Calculated properties

| formula | symmetry | case | method | result | experiment |
|---|---|---|---|---|---|
| HfSTe | P3m1 | - | PBE+D3(BJ) | length of lattice vector a 3.735 Å; lattice parameter c 6.242 Å; mass per unit volume 7.448 g/cc; nearest-neighbor distance averaged over all atoms 2.647 Å; shortest center-to-vertex distance in the S coordination polyhedron 2.530 Å; longest S–X distance (X = first-shell neighbor) 2.530 Å | - |
| tetragonal K2SnCl6 | - | - | DFT (PBE) | length of lattice vector a 7.182 Å; lattice parameter c 10.52 Å; mass per unit volume 2.506 g/cc; nearest-neighbor distance averaged over all atoms 2.662 Å | a = 7.058, c = 9.978 Å (diffraction); K2SnCl6 (cubic, Fm-3m): density 2.71 g/cm³ |
| iron cobalt zinc carbide (Fe3Co3Zn2C2) | P4mm | biaxially strained by +2% in the (001) plane | DFT (PBEsol) | length of lattice vector a 3.780 Å; lattice parameter c 7.348 Å; mass per unit volume 7.892 g/cc; nearest-neighbor distance averaged over all atoms 2.011 Å; shortest center-to-vertex distance in the C coordination polyhedron 1.826 Å; longest C–X distance (X = first-shell neighbor) 1.890 Å | - |
| Cu3NbS2Te2 | Cmm2 | - | DFT (PBEsol) | length of lattice vector a 7.834 Å; b-axis length 7.995 Å; lattice parameter c 5.533 Å; mass per unit volume 5.778 g/cc; nearest-neighbor distance averaged over all atoms 2.333 Å | - |